Cr5B3 (I4/mcm): theory against experiment

Lattice constant a
- calculated, PBEsol: 5.385 Å
- calculated, r²SCAN: 5.41 Å
- calculated, r2SCAN+D3: 5.39 Å
- calculated, HSE06: 5.601 Å
- calculated, BLYP: 5.493 Å
- calculated, vdW-DF2: 5.51 Å
- calculated, RPBE: 5.466 Å
- calculated, r2SCAN+rVV10: 5.401 Å
- calculated, r2SCAN+D4: 5.395 Å
- calculated, revPBE+D3: 5.368 Å
- calculated, PBE: 5.434 Å
- calculated, PBE0: 5.429 Å
- calculated, PBE+D3: 5.388 Å
- calculated, LDA: 5.344 Å
- measured: 5.46 Å (diffraction)

Band gap
- calculated, PBE: 0.00 eV
- calculated, PBEsol+DMFT: 0.00 eV
- calculated, SCAN+rVV10: 0.00 eV
- calculated, HISS: 0.00 eV
- calculated, PW91: 0.00 eV
- calculated, PBEsol: 0.00 eV
- calculated, r2SCAN-L: 0.00 eV
- calculated, r²SCAN: 0.00 eV
- calculated, LDA: 0.00 eV
- calculated, optB86b-vdW: 0.00 eV
- calculated, HSE06: 0.00 eV
- calculated, TASK: 0.00 eV
- calculated, r2SCAN+rVV10: 0.00 eV
- calculated, AM05: 0.00 eV
- measured: 0 eV (metallic, no gap)

Thermal expansion at 300 K
- calculated, r²SCAN: 6 10⁻⁶/K
- measured: 13.7 10⁻⁶/K (Cr5B3 type)

Volume
- calculated, PBEsol: 8.925 Å³/atom
- calculated, r2SCAN+rVV10: 8.97 Å³/atom
- calculated, revPBE: 9.3 Å³/atom
- calculated, HSEsol: 9.06 Å³/atom
- calculated, PBE: 9.18 Å³/atom
- calculated, vdW-DF-cx: 9 Å³/atom
- calculated, PBE0: 9.28 Å³/atom
- calculated, r²SCAN: 9.02 Å³/atom
- calculated, HISS: 8.728 Å³/atom
- calculated, HSE06: 8.841 Å³/atom
- calculated, rev-vdW-DF2: 9.08 Å³/atom
- calculated, r2SCAN+D3: 8.92 Å³/atom
- calculated, r2SCAN-L: 9.04 Å³/atom
- calculated, LDA: 8.71 Å³/atom
- measured: 9.18 Å³/atom (diffraction)
- measured: 9.91 Å³/atom (diffraction)

Lattice thermal conductivity at 300 K
- calculated, r²SCAN: 53 W/(m K)
- measured: 15.8 W/(m K) (thermal conductivity, Cr5B3 type)

Lattice constant c
- calculated, vdW-DF2: 10.1 Å
- calculated, rVV10: 9.983 Å
- calculated, rev-vdW-DF2: 9.91 Å
- calculated, LDA: 9.765 Å
- calculated, HSE06+D3: 9.895 Å
- calculated, PBE: 9.947 Å
- calculated, HSE06: 10.25 Å
- calculated, BLYP: 10.06 Å
- calculated, PBE+D3: 9.859 Å
- calculated, PBE0: 10.08 Å
- calculated, PBEsol: 9.847 Å
- calculated, RPBE: 10.01 Å
- calculated, r2SCAN-L: 9.915 Å
- calculated, r²SCAN: 9.862 Å
- measured: 10.64 Å (diffraction)
- measured: 10.115 Å (tetragonal)
- measured: 10.188 Å